Simulation summary

CoSO4 [Cmcm] (-1.2% biaxial strain in the (100) plane) was studied in r²SCAN, where its net magnetic moment μ equals 0.50 μB/atom. Al4CrNi15 [P4/mmm] was studied in GGA-PBE, where its net magnetic moment μ equals 0.05 μB/atom. Within GGA-PBEsol, CrHfN3Zr [I4mm] (same cell size and shape as CrTiHfN3) is found to have a net magnetic moment μ of 0.34 μB/atom. sigma-dinickel diphosphate (biaxially strained by +2% in the (001) plane) was studied in GGA-PBE (remark: not the ground state), where its net magnetic moment μ equals 0.36 μB/atom. Fe2KS6 [Fd-3m] was studied in PW91 (remark: not the ground state), where its net magnetic moment μ equals 0.42 μB/atom. Within GGA-PBEsol, AgCrSe2 [R3m] (on the lattice of AgCrS2) is found to have a net magnetic moment μ of 0.73 μB/atom. When unstrained AgCrSe2 (hexagonal delafossite-type, polar R3m) is measured, the saturation moment per atom is 0.7 μB (single crystal, in a saturating field, pulsed-field magnetization). Within rSCAN, Al2CoIr [P4/mmm] is found to have a net magnetic moment μ of 0.08 μB/atom. Within DFT-LDA, Mn2SeTe [R3m] (spins alternating (10-10) planes) is found to have a net magnetic moment μ of 0.00 μB/atom. AlMn3 [I4/mmm] (+2% biaxial strain parallel to (001), zero out-of-plane strain) was studied in r²SCAN, where its net magnetic moment μ equals 0.52 μB/atom. Within GGA-PBEsol, Na2IrO3 [C2/m] (+2.4% uniaxial strain along [010]) is found to have a net magnetic moment μ of 0.16 μB/atom. Within revPBE, vanadium(IV) oxide (VO2) [I4_1/amd] is found to have a net magnetic moment μ of 0.33 μB/atom. MnCoS [F-43m] was studied in SCAN, where its net magnetic moment μ equals 1.33 μB/atom. Within r2SCAN+rVV10, Fe2Ta4S5Se5 [Cm] (spins ferromagnetic) is found to have a net magnetic moment μ of 0.20 μB/atom. Within GGA-PBE, Mn2OSe [R-3m] (5 GPa) is found to have a net magnetic moment μ of 1.97 μB/atom. ClMn2N [R-3m] was studied in GGA-PBEsol (remark: not the ground state), where its net magnetic moment μ equals 1.36 μB/atom. CdCoTe2 [R3m] was studied in optB88-vdW (remark: not the ground state), where its net magnetic moment μ equals 0.48 μB/atom. Co3Ag3Sn2 [Pmm2] was studied in GGA-PBE, where its net magnetic moment μ equals 0.52 μB/atom. Within GGA-PBE, ordered Zr2.5Ti0.5Cr2Ga3 [Amm2] is found to have a net magnetic moment μ of 0.00 μB/atom. Within GGA-PBE, a 2D form of vanadium(IV) sulfide (VS2) is found to have a net magnetic moment μ of 0.30 μB/atom. Co2Fe3 [Fmmm] was studied in GGA-PBEsol, where its net magnetic moment μ equals 2.11 μB/atom. B2 MnPd [Pm-3m] was studied in LDA (VWN), where its net magnetic moment μ equals 0.00 μB/atom. Within GGA-PBE, FeMnNiPt [Pmmm] (remark: not the ground state) is found to have a net magnetic moment μ of 1.40 μB/atom. Within GGA-PBEsol, CoNi6Pd [P4/mmm] is found to have a net magnetic moment μ of 0.74 μB/atom. Within rSCAN, CrHfSb2 [P-3m1] (biaxially strained by +1% in the (0001) plane) is found to have a net magnetic moment μ of 0.00 μB/atom. Zn4VN4 [P-43m] was studied in WC, where its net magnetic moment μ equals 0.11 μB/atom. As2CEu2Sc2 [P-6m2] was studied in r²SCAN, where its net magnetic moment μ equals 2.00 μB/atom. Co2LiO3 [C2/c] was studied in GGA-PBE, where its net magnetic moment μ equals 0.50 μB/atom. Within GGA-PBE, LiNa2Ni3O6 [P-1] (biaxially strained by -1.5% in the (010) plane) is found to have a net magnetic moment μ of 0.25 μB/atom. Within GGA-PBE, Al2MnTe4 [Fmm2] (biaxially strained by -0.8% in the (001) plane) is found to have a net magnetic moment μ of 0.00 μB/atom. Within PBE+D3(BJ), SSeV [P3m1] (+1.6% biaxial strain parallel to (0001), zero out-of-plane strain) is found to have a net magnetic moment μ of 0.19 μB/atom. O6RuSnSr2 [I4/m] was studied in GGA-PBEsol, where its net magnetic moment μ equals 0.20 μB/atom. Within r²SCAN, As2CuO8Zn2 [P-1] is found to have a net magnetic moment μ of 0.08 μB/atom.